DFT results

Q: What does LAK give for the Pb2CdS3(001) surface in Immm (film 18.2 angstroms in thickness)?
A: The ionization potential is 4.53 eV.

Task: estimate the HSE06 result for a neutral vacant Sc site (11-fold site) in Sc4Ir2Pt in R-3m (28-atom cell, μi = μi(pure element)) (remark: doubtful: it includes the strain energy of another functional's geometry).
Answer: formation energy 3.43 eV

Q: What does revTPSS give for Cr substituting for Mo (site 1 of 2) in ZrV3Mo2N6 in P3m1 (16.7% Cr)?
A: The density of states within about 0.4 eV of the Fermi energy is 0.530 states/eV per atom.

Q: What does r2SCAN give for Ni3Ag5Au4In4 in P-43m?
A: The power reflection coefficient at 589 nm is 58.66 %, the index of refraction at 589 nm is 2.323 and the extinction coefficient k at 589 nm is 3.381.

Q: What does BLYP give for Fe4CoNiSn6 in Immm?
A: The density of states within about 0.4 eV of the Fermi energy is 0.728 states/eV per atom, the spin polarization ratio near the Fermi energy is -32.27 % and the largest on-site spin moment is 1.318 μ_B.

Q: What does HSE06 give for the Cs2MoOBr5(100) surface in I4mm (film 15.0 angstroms in thickness)?
A: The ionization potential is 6.73 eV.

Q: What does SOGGA give for the (100) surface of Hg4ZnS5 in I-4m2 (4.1 Å film)?
A: The electron affinity (EA) is 4.08 eV.

Q: What does r²SCAN+rVV10 give for the WCo2Ni(100) surface in I4/mmm (film 7.2 angstroms in thickness)?
A: The surface formation energy is 3.76 J m⁻².

Task: estimate the HSE12s result for Sr2Au4Al3Ge in P-4m2.
Answer: density of states within about 0.4 eV of the Fermi energy 0.358 states/eV per atom

Measurements on bulk BaSnO3 (cubic perovskite, Pm-3m) find a band gap of 3.17 eV (single crystal, 5 K, optical absorption).
Q: What does HSE06 give for the (11-20) surface of BaSnO3 (barium stannate) in R-3 (film 11.4 angstroms in thickness)?
A: The computed band gap is 4.15 eV.

Q: What does BEEF-vdW give for the Mn5Ga6(010) surface in Immm (film 9.2 angstroms in thickness) (remark: doubtful: it includes the strain energy of another functional's geometry)?
A: The surface formation energy is 1.50 J m⁻².

Q: What does r2SCAN give for a neutral Co self-interstitial in SrCoAsO6 in P312 (27-atom supercell)?
A: The computed HOMO-LUMO gap is 0.557 eV.

Task: estimate the r²SCAN+SOC result for the TiNbVIr(110) surface in F-43m (film 13.1 angstroms in thickness).
Answer: surface formation energy 2.55 J m⁻²

Q: What does WC give for Ti substituting for Al (site 1 of 5) in Ga3Al5As4Sb4 in P1 (1 in 10) (remark: doubtful: the moment doesn't fit the electron count, so bands are partly filled on this k-mesh)?
A: The total spin magnetic moment of the cell is 0.833 μ_B and the largest on-site spin moment is 0.519 μ_B.

Q: What does r2SCAN give for Sr3As2 (strontium arsenide) in P-3m1 (remark: doubtful: it relaxed to a cell whose proportions differ from the given one's by over 8%)?
A: The mh* (harmonic average over directions) is 0.458 m₀, the Hill-averaged shear modulus GH is 11.94 GPa, the E_Hill is 30.88 GPa, the elastic stiffness coefficient c11 is 66.43 GPa and the elastic stiffness coefficient c12 is 31.11 GPa.

Q: What does r2SCAN give for Ta6NbCo6 in R-3m?
A: The E_form is -0.14 eV per atom.